DFT results

formula & symmetry & lab value & functional & result \\
\hline
SiGeO4 & Cmmm & - & DFT (r2SCAN) & length of lattice vector a 6.047 Å; b lattice parameter 6.112 Å; length of lattice vector c 2.776 Å \\
tetradymite-type Sb$_2$SeTe$_2$ & - & a = 4.178, c = 29.896 Å (rhombohedral tetradymite, 300 K, hexagonal setting, powder XRD) & r2SCAN+D3(BJ) & length of lattice vector a 4.200 Å; length of lattice vector c 30.53 Å \\